trigonal NaCaCrF6 in P-31c was studied in DFT (PBEsol), where its average volume per atom equals 13.3 Å3/atom.
Within r2SCAN+rVV10, orthorhombic BaLaCuTe3 in Cmcm is found to have an average volume per atom of 33.1 Å3/atom. Experimentally, BaLaCuTe3 (Pnma) has a volume of 32.60 Å³/atom (diffraction).
orthorhombic Zr3TaNi2 in Fmm2 was studied in DFT (PBE), where its average volume per atom equals 17.6 Å3/atom.
Within r2SCAN+rVV10, ThCr2Si2-type SrRh2As2 is found to have an average volume per atom of 19.6 Å3/atom.
rhombohedral Rb2AgC3 in R3m was studied in r2SCAN meta-GGA, where its average volume per atom equals 29.6 Å3/atom.
triclinic BaGa2SiSe6 in P1 was studied in DFT (PBE), where its average volume per atom equals 27.8 Å3/atom.
hexagonal NaAuHfF6 in P-6 was studied in r2SCAN meta-GGA, where its average volume per atom equals 12.2 Å3/atom.
rhombohedral Sr2LaNbO6 in R3 was studied in r2SCANh, where its average volume per atom equals 15.4 Å3/atom.
V3B2O8 in C2/m was studied in DFT (PBE), where its average volume per atom equals 8.5 Å3/atom.
tetragonal Cs2PtCl2F4 in I4/mmm was studied in r2SCAN+rVV10, where its average volume per atom equals 21.7 Å3/atom.
Within r2SCAN meta-GGA, tetragonal Re2Os4Ir3Be6 in I4/mmm is found to have an average volume per atom of 11.6 Å3/atom.
Within r2SCAN meta-GGA, LaCoO3 in R-3c is found to have an average volume per atom of 11.0 Å3/atom. Experimentally, LaCoO3 (Pm-3m) has a volume of 11.15 Å³/atom (diffraction).
Within r2SCAN+U, tetragonal K2CoPdF6 in P4/mbm is found to have an average volume per atom of 14.3 Å3/atom.
Within r2SCAN meta-GGA, orthorhombic Cs2BiOF3 in Pmc21 is found to have an average volume per atom of 23.2 Å3/atom.
trigonal BaP2N4 in P-31m was studied in DFT (PBE), where its average volume per atom equals 13.5 Å3/atom.
Within r2SCAN meta-GGA, hexagonal Mn5Si3 is found to have an average volume per atom of 12.7 Å3/atom. Measurements on Mn5Si3 (P63/mcm) find a volume of 12.44 Å³/atom (diffraction).
Within r2SCAN+rVV10, rhombohedral Hg3InBr3Cl3 in R-3 is found to have an average volume per atom of 30.1 Å3/atom.
Within PBE+U, orthorhombic Co2CrBr6 in Pnnm is found to have an average volume per atom of 27.5 Å3/atom.
Within r2SCAN meta-GGA, TaW3IrC4 in P63mc is found to have an average volume per atom of 11.1 Å3/atom.
monoclinic Li2AuF5 in C2/c was studied in r2SCAN meta-GGA, where its average volume per atom equals 14.3 Å3/atom.
Within r2SCAN meta-GGA, tetragonal BaNiC2 in P4/nmm is found to have an average volume per atom of 21.0 Å3/atom.
Within r2SCAN+D4, C3H3S2I in Cmcm is found to have an average volume per atom of 18.5 Å3/atom.
Within r2SCAN meta-GGA, orthorhombic potassium cyanide in Amm2 is found to have an average volume per atom of 19.5 Å3/atom.
FeTa2O6 in P42/mnm was studied in r2SCAN meta-GGA, where its average volume per atom equals 11.5 Å3/atom. As measured, it has a volume of 11.52 Å³/atom (diffraction).